{"compound": "pyrite FeS2", "space_group": "Pa-3", "method": "PBE", "theoretical smallest direct gap [eV]": 0.371}
{"compound": "ZnSiO3", "space_group": "Ibam", "system": "+1% uniaxial strain along [010], other dimensions held", "method": "HSE06@PBE", "theoretical smallest direct gap [eV]": 5.544}
{"compound": "Ca₅OSe₄", "space_group": "I4/mmm", "method": "mBJ", "theoretical smallest direct gap [eV]": 2.654}
{"compound": "ordered Ge₀.₂₅Si₀.₇₅", "space_group": "R3m", "system": "at 1 GPa", "method": "B3PW91", "theoretical smallest direct gap [eV]": 2.294}
{"compound": "SiGe2N4", "space_group": "R3m", "method": "HSE06@PBE", "theoretical smallest direct gap [eV]": 3.182}
{"compound": "AuGaBr4", "space_group": "C2/m", "method": "HSEsol", "theoretical smallest direct gap [eV]": 2.726}
{"compound": "zinc-blende germanium carbide", "space_group": "F4̄3m", "method": "GFN1-xTB (tight binding)", "theoretical smallest direct gap [eV]": 3.019}
{"compound": "Pb₂LaNbO₆ (lead lanthanum niobium oxide)", "space_group": "Pmm2", "method": "r2SCAN+rVV10", "theoretical smallest direct gap [eV]": 2.294}
{"compound": "Ba₂ZrTiO₆ (barium zirconium titanium oxide)", "space_group": "P4/mmm", "system": "at 16 GPa", "method": "r2SCAN+SOC", "theoretical smallest direct gap [eV]": 2.928}
{"compound": "In2Ga2PAs3", "space_group": "Pm", "method": "HSE06@PBE", "theoretical smallest direct gap [eV]": 0.806}
{"compound": "c-boron nitride", "system": "at 4.5 GPa", "experiment": "BN (hexagonal (h-BN), P63/mmc): smallest direct gap 6.4 eV (film, 300 K, photocurrent spectroscopy)", "method": "optB88-vdW", "theoretical smallest direct gap [eV]": 8.913}
{"compound": "ordered Sn₀.₅Ge₀.₅O₂", "space_group": "Cmmm", "system": "-0.75% uniaxial strain along [010]", "method": "WC", "theoretical smallest direct gap [eV]": 0.574}
{"compound": "NaSbSSe", "space_group": "R3m", "method": "GW (G₀W₀@PBE)", "theoretical smallest direct gap [eV]": 1.663}
{"compound": "lanthanum oxytelluride", "space_group": "I4/mmm", "system": "-1% biaxial strain in the (001) plane", "method": "HSE06", "theoretical smallest direct gap [eV]": 3.074}
{"compound": "AgH₄YO₄", "space_group": "P2/m", "system": "on the lattice of AgH4BiO4", "method": "PBE0@PBE", "theoretical smallest direct gap [eV]": 4.143}
{"compound": "ceria (cerium(IV) oxide)", "space_group": "Fm3̄m", "system": "+2% uniaxial strain along [110]", "experiment": "unstrained CeO2 (cubic fluorite, Fm-3m): smallest direct gap 3.27 eV (powder, UV-vis absorption)", "method": "HSE06", "theoretical smallest direct gap [eV]": 3.518}